monoclinic Hg$_{2}$Zn$_{2}$Se$_{3}$Te (Cm), biaxially strained by -2.4% in the (001) plane | Stillinger-Weber (force field) | energy relative to the unstrained cell: 8.736 meV/atom | mean in-plane stress, positive in tension: -2.224 GPa
rhombohedral Ga$_{3}$AlBP$_{5}$ (R3m) | GFN1-xTB (tight binding) | lowest optical phonon at the zone centre (negative if imaginary): 55.68 cm⁻¹
Ag7Al (Fm-3m) | EAM (force field) | shear modulus (Hill average): 30.27 GPa | Young's modulus (Hill average): 82.41 GPa | elastic constant C11: 121.0 GPa | elastic constant C12: 87.87 GPa | elastic constant C44: 45.30 GPa | Poisson's ratio (Hill average): 0.361
cubic Na$_{2}$LiMoF$_{6}$ (Fm-3m) | DFT-HSE06 | magnetic moment: 0.30 μB/atom
trigonal AgHgBiF$_{6}$ (P3) | DFT-r2SCAN | electron effective mass: 2.24 m_e
D019 Ni$_{3}$In | DFT-r2SCAN | lattice constant a: 5.288 Å | lattice constant c: 4.185 Å | density: 9.535 g/cm³ | mean distance to the nearest neighbour: 2.518 Å | shortest distance from Ni to its first shell of neighbours: 2.475 Å | longest distance from Ni to its first shell of neighbours: 2.813 Å [experimental value: a = 5.332, c = 4.234 Å (γ, D0_19)]
rhombohedral Pb$_{4}$SnTe$_{5}$ (R-3m) | DFT-r2SCAN (remark: without LO-TO splitting) | highest zone-center phonon: 127 cm-1
trigonal AuSbAs (P3m1) | DFT-r2SCAN (remark: without LO-TO splitting) | highest zone-center phonon: 133 cm-1
rhombohedral MgZn$_{4}$Se$_{2}$Te$_{3}$ (R3m), ε_[1-100] = +2%, uniaxial | HSE12 | lowest optical phonon at the zone centre (negative if imaginary): 29.03 cm⁻¹
tetragonal HfNbSi$_{2}$As$_{2}$ (P4mm) | DFT-r2SCAN | volume: 16.9 Å³/atom
tetragonal MoPt$_{3}$Zn$_{2}$ (P4/mmm) | r2SCAN-L | formation energy: -0.46 eV/atom
hexagonal K$_{3}$Sb | DFT-PBEsol | lattice constant a: 6.020 Å | lattice constant c: 10.69 Å | density: 2.367 g/cm³ | mean distance to the nearest neighbour: 3.510 Å [experimental value: a = 6.037 Å, density = 2.35 g/cm³ (hexagonal, calculated density)]
tetragonal Pt$_{4}$NbV$_{3}$ (I4/mmm) | DFT-HSE06 | lowest optical phonon at the zone centre (negative if imaginary): 80.47 cm⁻¹
orthorhombic Ta$_{2}$WTi$_{3}$ (Amm2) | PET-MAD-S 1.6 (machine-learned potential) | bulk modulus: 136 GPa
orthorhombic WMoIrPt (Pmmm) | DFT (LDA) | density of states within about 0.2 eV of the Fermi level: 0.608 states/eV per atom | mean Fermi velocity: 4.915 10⁵ m/s
orthorhombic Mg$_{4}$Sc$_{4}$ZnNi (Cmmm) | DFT-HSE06 | density of states within about 0.2 eV of the Fermi level: 0.481 states/eV per atom | shear modulus (Hill average): 34.11 GPa | Young's modulus (Hill average): 85.18 GPa | Poisson's ratio (Hill average): 0.249 | longitudinal speed of sound in a polycrystal: 5.652 km/s | transverse speed of sound in a polycrystal: 3.268 km/s
tetragonal LiBeP (P4/nmm), +1.5% uniaxial deformation along [001], cell otherwise fixed | DFT (LDA) | hole mass (harmonic mean over directions): 0.355 m_e
orthorhombic AgBiSF$_{2}$ (Cmcm) | DFT-PBEsol | formation energy: -1.32 eV/atom
D019 WCo3 (P63/mmc), -1% uniaxial strain along [0001] | r2SCAN+rVV10 | density of states within about 0.2 eV of the Fermi level: 0.618 states/eV per atom | spin polarisation near the Fermi level: 17.20 % | largest spin moment on one atom: 0.623 μB | energy relative to the unstrained cell: 1.384 meV/atom | uniaxial stress, positive in tension: -3.591 GPa
trigonal Ta$_{2}$CO (P3m1) | HSE03 | calculated band gap: 0.00 eV
triclinic WNb$_{2}$ (P-1), lattice parameters set to WMo$_{2}$ values | DFT-PBEsol (remark: without LO-TO splitting) | highest zone-center phonon: 284 cm-1
monoclinic Sn$_{6}$STe$_{5}$ (C2/m) | optB88-vdW (remark: doubtful: the gap is so narrow that the bands may be inverted) | electron effective mass: 0.10 m_e
tetragonal Ti$_{4}$SiGe$_{3}$Te$_{4}$ (I-42m) | DFT (LDA) (remark: doubtful: it includes the strain energy of another functional's geometry) | energy of mixing from TiGeTe and TiSiTe in the P4/nmm structure: 7.188 meV/atom
orthorhombic TiMoGe$_{2}$Si$_{2}$ (Amm2), ε_[001] = -1%, uniaxial | DFT-r2SCAN | density of states within about 0.2 eV of the Fermi level: 0.390 states/eV per atom | energy relative to the unstrained cell: 1.527 meV/atom | uniaxial stress, positive in tension: -3.318 GPa